Ta3WO8 [Cmmm] by DFT-PBE → theoretical density 9.983 g/cc, mean nearest-neighbor separation 2.017 Å, length of lattice vector a 7.049 Å, b-axis lattice constant 7.084 Å, length of lattice vector c 5.694 Å, Ta-site bond length averaged over the 6 nearest neighbours 2.064 Å
cubic GaP, uniaxial [110] strain of +2% by GFN1-xTB (tight binding) → lowest zone-centre optic mode frequency (negative when imaginary) 287.9 cm-1
zircon-type LuPO4, at p = 10 GPa by PBE0@PBE → computed band-gap energy 9.26 eV; vs experiment: LuPO4 (I41/amd) at ambient pressure: band gap = 8.27 eV (approximate value)
spinel Al2CdO4 by r²SCAN+D3(BJ) → heat of formation -2.77 eV per atom; vs experiment: formation enthalpy = -1917 kJ/mol (298 K, Kubaschewski's thermochemical tables)